crystal; space group; method; modulus of rigidity [GPa]; modulus of elasticity [GPa]; experimental value
Zr₂Nb₃C₄O; R-3m, No. 166; DFT (PBEsol); 167; 415; -
Li₆C₃Cl₂; C2/m, No. 12; DFT (PBEsol); 11; 29; -
PaMnGe; C2/m, No. 12; r2SCAN meta-GGA; 70; 177; -
2H-CuAlO2; P63/mmc; r2SCAN meta-GGA; 89; 230; -
Zr6MoCl12; R-3; r2SCAN meta-GGA; 14; 34; -
LiNdO₂; P2₁/c, No. 14; r2SCAN meta-GGA; 64; 162; -
RuGe; Pnma, No. 62; r2SCAN meta-GGA; 87; 227; -
Ra₂Pd₂Au; Cmce, No. 64; DFT (PBEsol); 18; 48; -
Ba4LaO5; I4; r2SCAN meta-GGA; 39; 99; -
Ge₃SiO₄Se₄; P-4, No. 81; r2SCAN meta-GGA; 21; 54; -
Lu₃C₂; P-3m1, No. 164; r²SCAN+D4; 53; 128; -
LuHfCN; P4/mmm; r2SCAN meta-GGA; 178; 417; -
TlAgBi2SnSe2S3; R3m; r²SCAN+rVV10; 17; 47; -
monoclinic ZrO₂; P2₁/c, No. 14; r2SCAN meta-GGA; 92; 236; shear modulus 97 GPa (monoclinic, polycrystal, extrapolated to zero porosity), Young's modulus 250 GPa (monoclinic)
ScSbS3; P21/m; r²SCAN+rVV10; 19; 49; -
rocksalt InSb; -; r²SCAN+rVV10; 20; 54; "InSb (F-43m): shear modulus 22.1 GPa (isotropic average of measured elastic constants); InSb (zincblende, F-43m): Young's modulus 61.9 GPa (isotropic polycrystal average)"